Mg$_{2}$CuAlSe$_{4}$ in I$\bar{4}$2m was studied in GW (G₀W₀@r2SCAN), where its computed widest DOS gap near the Fermi level E$_{F}$ equals 2.410 eV and its computed E$_{gap}$ (HOMO-LUMO) equals 2.410 eV.

Within DFT-PBEsol, YSc$_{4}$Pd$_{5}$ in P4/mmm is found to have a formation enthalpy of -0.88 eV/atom.

Within DFT (r2SCAN), the point defect S$_{N}$ (next to 4 In and 2 Sc) in YSc$_{2}$In$_{3}$N$_{6}$ in Pmmm (sublattice concentration 1/24) is found to have a substitution energy E$_{sub}$ of 0.62 eV.

Within DFT-PBEsol, the neutral point defect V$_{Pd}$ in Y$_{5}$Pd$_{2}$Ag in Fmmm (32-atom supercell, elemental reference states) is found to have a defect formation energy of 2.55 eV.

Sc$_{3}$TaNb$_{2}$C$_{6}$ in C2/m was studied in DFT-PBEsol, where its formation enthalpy equals -0.72 eV/atom.

Within DFT (r2SCAN), a neutral H vacancy (1-fold site) in Cs3PdH5 in P4/mbm (36-atom cell) is found to have a net μ$_{spin}$ per cell of 1 μ_B and a maximum atom-resolved spin moment of 0.178 μ_B.

The point defect W$_{Ag}$ in orthorhombic AgCNS (12.5% W doping) was studied in HSE12 (remark: doubtful: a hybrid seldom loses a moment, so this one has probably kept a false state from its start), where its computed widest DOS gap near the Fermi level E$_{F}$ equals 1.921 eV, its computed E$_{gap}$ (HOMO-LUMO) equals 0.000 eV, its net μ$_{spin}$ per cell equals 0.000 μ_B and its maximum atom-resolved spin moment equals 0.000 μ_B. Experiment gives AgCNS (C2/c) a band gap of 3.4 eV (powder, nanostructure, diffuse reflectance).

Within PET-OMat-S (machine-learned potential), Li$_{6}$P$_{2}$Te$_{3}$Se$_{5}$ in P1 is found to have a volume per atom of 26.0 A^3/atom.

Within PET-OMAD-S (machine-learned potential), the neutral point defect Sb$_{Se}$ in a sheet of SbSe$_{2}$ (48-atom supercell, Se-rich conditions) is found to have a defect formation energy of 0.50 eV.

Within r2SCAN+D3(BJ)-ATM, the point defect Zn$_{Mo}$ in Mo$_{2}$Ga$_{2}$C in P6$_{3}$/mmc (sublattice concentration 1/16) (remark: doubtful) is found to have a substitution energy E$_{sub}$ of 1.52 eV.

Within hybrid DFT (HSE06), a slab cut parallel to the (10$\bar{1}$0) plane of CaMgAu$_{2}$ (thickness t ≈ 9 Å (ordered-cell indices)) is found to have an electron work function of 3.17 eV.

the Fr$_{2}$Zn$_{2}$Te$_{3}$ (010) surface in C2/m (6.7 Å slab) was studied in DFT-PBEsol (remark: doubtful: the cell's symmetry or starting geometry may have kept it from a lower structure), where its E$_{vac}$ − E$_{CBM}$ equals 2.60 eV.